Computed values

r2SCAN+rVV10 predicts that Sn2As2Te5 (P-3m1) (+2% biaxial strain in the (0001) plane, other dimensions held) has a calculated smallest direct gap of 0.202 eV.
HSE06 hybrid DFT predicts that Bi5 O12 Sb1 W1 (P1) has a calculated smallest direct gap of 3.418 eV.
TM gives Ca4 S3 Se1 (P4/mmm) (1.5 GPa) a calculated smallest direct gap of 2.228 eV.
r2SCAN meta-GGA gives potassium selenate (K2SeO4) (I4/mmm) a calculated smallest direct gap of 1.543 eV.
rMS-RPBEl gives Ba2STe (R-3m) a calculated smallest direct gap of 2.372 eV.
HSE06 hybrid DFT gives MgZnO2 (R-3m) (+0.8% uniaxial strain along [0001]) a calculated smallest direct gap of 4.009 eV. In the lab, MgZnO2 (alloy, P63mc) shows a band gap of 4.5 eV (film).
N12-SX gives Ca2 F6 Mg1 (P-31m) (under uniaxial strain of -1.5% in the [0001] direction) a calculated smallest direct gap of 9.222 eV.
vdW-DF3-opt1 predicts that Be2 Mg2 Se1 Te3 (P-4m2) has a calculated smallest direct gap of 2.002 eV.
MGGAC gives LiCdPTe4 (I-4) (-2.4% uniaxial strain along [110]) a calculated smallest direct gap of 1.787 eV.
GW (G₀W₀@r2SCAN) predicts that LiScAuAl (F-43m) has a calculated smallest direct gap of 1.496 eV.
r2SCAN meta-GGA gives cesium lead bromide (CsPbBr3) (R-3c) a calculated smallest direct gap of 2.295 eV.
DFT (PBEsol) gives defect chalcopyrite CdIn2Te4 (I-4) (at 1 GPa) a calculated smallest direct gap of 0.780 eV. Experiment gives CdIn2Te4 (I-4) at ambient pressure a smallest direct gap of 1.25 eV.
AM05 gives lead tetrafluoride (PbF4) (Fdd2) (in the unit cell of ZrF4) a calculated smallest direct gap of 1.638 eV.
HSE06 hybrid DFT predicts that Br4 Ge1 K2 (C2/m) ((001)-plane biaxial strain: +0.5%) has a calculated smallest direct gap of 3.367 eV.
evGW0@r2SCAN predicts that Ag1 Br2 Rb1 (R-3m) has a calculated smallest direct gap of 4.597 eV.
MS2 gives Al1 N2 Y1 (P3m1) (+3% axial strain along [1-100] at fixed cross-section) a calculated smallest direct gap of 2.416 eV.
r2SCAN+SOC predicts that LiAgMgSiSe3Te (P1) has a calculated smallest direct gap of 1.792 eV.
HSEsol gives lanthanum oxyselenide (La2O2Se) (P-3m1) (2 GPa) a calculated smallest direct gap of 3.582 eV.
HSE06 hybrid DFT gives Al1 As1 In2 P2 (I-4m2) ((001)-plane biaxial strain: +1.6%) a calculated smallest direct gap of 1.683 eV.
DFT (PBEsol) predicts that Be1 Te3 Zn2 (P3m1) has a calculated smallest direct gap of 1.737 eV.
HSE06 hybrid DFT gives GeSe2 (P63mc) (remark: doubtful) a calculated smallest direct gap of 0.716 eV. In the lab, GeSe2 (P21/c) shows a band gap of 2.5 eV (crystalline).
HSE06 hybrid DFT gives anatase titanium dioxide a calculated smallest direct gap of 3.989 eV. As measured, it has a smallest direct gap of 3.5 eV (anatase).
r2SCAN meta-GGA gives Al2 Ga1 Sb3 (R3) a calculated smallest direct gap of 0.815 eV.
mBEEF gives Cd3 Se4 Sn1 (I-42m) (under uniaxial strain of +2% in the [100] direction) a calculated smallest direct gap of 1.919 eV.
r2SCAN meta-GGA predicts that Mg2 Mo3 O8 (P63mc) (remark: doubtful: the cells may differ in a second way, such as a distortion that only some of them made, so their differences needn't come from the stated change) has a calculated smallest direct gap of 1.059 eV.
PBE0 gives AlBAs2 (R3m) a calculated smallest direct gap of 2.082 eV.
HSE06 hybrid DFT gives Hg1 Pb3 Se3 Te1 (R3m) (8 GPa) (remark: doubtful) a calculated smallest direct gap of 0.387 eV.
HSE06 hybrid DFT gives CsYSnCl6 (P312) (-0.75% biaxial strain in the (0001) plane) a calculated smallest direct gap of 4.933 eV.
HSE06 hybrid DFT predicts that Ga1 Li2 Te4 Tl1 (I-4) has a calculated smallest direct gap of 1.750 eV and a hole mass (harmonic mean over directions) of 0.419 m_e.
HLE16 predicts that theta-alumina (C2/m) (6 GPa) has a calculated smallest direct gap of 6.426 eV. Experiment gives Al2O3 (sapphire, R-3c) at ambient pressure a band gap of 9.0 eV.
r2SCAN0+SOC gives NaInGeF6 (P312) a calculated smallest direct gap of 6.002 eV.
r2SCAN meta-GGA gives In3GaSeS3 (Pm) a calculated smallest direct gap of 2.036 eV.